According to HSE06@PBE, K2As2SnS6 (space group P-3) has a calculated minimum direct band gap of 2.408 eV.
At the PBE level, BaPbV2O6 (space group P-6m2) shows a volume of 13.6 Å³/atom.
At the WC level, AlInCu2Fe2 (space group P-6m2) (P = 2.5 GPa) shows a total DOS at the Fermi energy of 1.005 states/eV per atom, a near-EF spin polarization of -64.94 % and a highest spin magnetic moment among all atomic sites of 2.219 Bohr magnetons.
According to PBEsol, rock-salt BaS (space group Fm-3m) (+2% uniaxial strain along [001], other dimensions held) has a static dielectric constant ε0 of 15.5. Measurements on unstrained BaS (Fm-3m) find a static permittivity of 11.3.
According to r2SCAN, B2 CoFe (space group Pm-3m) has an electronic density of states near the Fermi level (within about 0.2 eV) of 0.346 states/eV per atom, a mean Fermi velocity ⟨vF⟩ of 6.629 10⁵ m/s, a near-EF spin polarization of -24.74 % and a highest spin magnetic moment among all atomic sites of 3.039 Bohr magnetons. In the lab, it shows an ordered moment of 3 μB (CuZn type, for Fe, ordered state).
According to vdW-DF-C09, cubic caesium cadmium chloride (space group Pm-3m) has a lowest ω_opt(Γ) (< 0 if imaginary) of 40.62 cm^-1.
At the PBE level, Al3Ga2InSb6 (space group P31m) (-1.2% [0001] uniaxial strain) shows a volume of 30.6 Å³/atom.
At the LDA level, InAlAsBi (space group R3m) (remark: doubtful) shows a polycrystalline shear modulus in the Voigt-Reuss-Hill approximation of 25.22 GPa, an aggregate Young's modulus Y (VRH) of 65.21 GPa, a c11 of 90.09 GPa, a c12 of 39.16 GPa, a c13 of 28.33 GPa and a c33 of 100.5 GPa.
At the PET-OMAD-S (machine-learned potential) level, CdSiN2 (space group R3m) shows an enthalpy of formation of -0.24 eV/atom.
According to PBEsol, Ga3AsSb2 (space group P3m1) (remark: doubtful) has a polycrystalline shear modulus in the Voigt-Reuss-Hill approximation of 33.37 GPa, an aggregate Young's modulus Y (VRH) of 83.46 GPa, a c11 of 104.6 GPa, a c12 of 35.99 GPa, a c13 of 24.13 GPa and a c33 of 124.3 GPa.
At the SevenNet-0 (machine-learned potential) level, Pt3Pd2 (space group I4/mmm) shows a c44 of 81.76 GPa.
According to mBJ, NaOH (sodium hydroxide) (space group Pbcm) (ε_biax = +1.5% in the (010) plane) has an electron effective mass m* of 0.59 m_e.
According to r2SCAN, BaZrS3 (barium zirconium sulfide) (space group P6_3/mmc) has an enthalpy of formation of -2.09 eV/atom.
According to LDA, WNbSe2Te2 (space group P3m1) (ε_biax = -3% in the (0001) plane) has an electronic density of states near the Fermi level (within about 0.2 eV) of 0.804 states/eV per atom, a strain energy Es of 24.22 meV per atom and a mean in-plane stress (negative in compression) of -5.366 GPa.
According to SevenNet-l3i5 (machine-learned potential), PdSe (palladium(II) selenide) (space group P4_2/m) has a volume of 20.6 Å³/atom. In experiments on PdSe (P42/mbc), the volume is 19.50 Å³/atom (153 K, diffraction).
According to PBE, BiAlCa2O6 (space group Fm-3m) (remark: doubtful: it includes the strain energy of another functional's geometry) has an enthalpy of formation of -2.10 eV/atom.
At the revPBE level, Cu2Co (space group P-3m1) (remark: doubtful: it includes the strain energy of another functional's geometry) shows an enthalpy of formation of 0.14 eV/atom.
At the PET-OMAD-S (machine-learned potential) level, ordered Hf0.5Ti0.5N (space group P4/mmm) (ε_biax = -1% in the (001) plane) shows a lowest ω_opt(Γ) (< 0 if imaginary) of 200.9 cm^-1.
At the PBEsol level, Ba3MgNb2O9 (space group P-3m1) (at 10 GPa) shows an electron effective mass m* of 0.68 m_e.
At the PBE level, Ti6CN5 (space group C2/m) (+3% (001) biaxial strain, out-of-plane dimension fixed) shows an electronic density of states near the Fermi level (within about 0.4 eV) of 0.427 states/eV per atom, a strain energy Es of 33.18 meV per atom and a mean in-plane stress (negative in compression) of 17.11 GPa.
At the PBEsol level, VCuRbN2 (space group P-4m2) (lattice parameters set to KCuVN2 values) shows an electronic density of states near the Fermi level (within about 0.2 eV) of 0.415 states/eV per atom, a near-EF spin polarization of 41.42 % and a highest spin magnetic moment among all atomic sites of 0.642 Bohr magnetons.
At the PBE0@PBE level, wurtzite zinc(II) selenide (space group P6_3mc) shows a calculated energy gap of 2.87 eV. In the lab, it shows a band gap of 2.8 eV (wurtzite).
According to PBE, HfO2 (space group P42/nmc) has an E − E_fluorite of -36.24 meV per atom.
According to PBEsol, RuCoNiGe6 (space group Imm2) has an electronic density of states near the Fermi level (within about 0.2 eV) of 0.439 states/eV per atom.
According to PBEsol, chalcopyrite ZnSnP2 (space group I-42d) (+2.4% biaxial strain in the (100) plane) has a unit-cell parameter c of 11.55 Å, a crystallographic density Dx of 4.480 g/cm3, a mean NN distance of 2.421 Å, a shortest bond length from Sn to its first coordination sphere of 2.535 Å, a longest Sn bond length in the first coordination shell of 2.537 Å and a strain perpendicular to the (100) plane of -2.487 %. In experiments on unstrained ZnSnP2 (I-42d), a = 5.65, c = 11.3 Å. In experiments on unstrained ZnSnP2 (chalcopyrite, I-42d), the density is 4.527 g/cm³ (X-ray).
At the PBEsol level, PbSn3In4 (space group I-42m) shows an enthalpy of formation of 0.04 eV/atom.
At the WC level, Al3Co (space group P4/mmm) (-1.2% [100] uniaxial strain) shows an electronic density of states near the Fermi level (within about 0.2 eV) of 0.440 states/eV per atom and a mean Fermi velocity ⟨vF⟩ of 5.843 10⁵ m/s.
At the AM05 level, RuCrCN (space group R3m) (lattice parameters set to CrMoCN values) shows a magnetization M of 0.34 Bohr magnetons per atom.
According to PET-OMat-S (machine-learned potential), alpha-PbO2-type stannic oxide (space group Pbcn) (-2.25% [100] uniaxial strain) has a volume of 12.3 Å³/atom. In experiments on unstrained SnO2 (P42/mnm), the volume is 11.97 Å³/atom (diffraction).
At the r2SCAN+D3(BJ) level, β-GaS (space group P63/mmc) shows a crystallographic density Dx of 3.936 g/cm3, a mean NN distance of 2.325 Å, a lattice constant a of 3.574 Å, a unit-cell parameter c of 15.52 Å and an average distance from the S site to its 3 nearest neighbors of 2.325 Å. When it is measured, the density is 3.86 g/cm³ (hexagonal (lamellar)) and a = 3.587 Å (GaS type).
According to SevenNet-0 (machine-learned potential), CuAu-ordered Ga2SbAs (space group P-4m2) has a polycrystalline shear modulus in the Voigt-Reuss-Hill approximation of 18.00 GPa, an aggregate Young's modulus Y (VRH) of 47.72 GPa, a c11 of 70.51 GPa, a c12 of 26.24 GPa, a c13 of 36.49 GPa and a c33 of 71.52 GPa.
At the LDA level, LaAlO3 (LAO) (space group Imma) (-3% (001) biaxial strain, out-of-plane dimension fixed) shows a hole effective mass (harmonic mean over directions) of 0.951 m_e.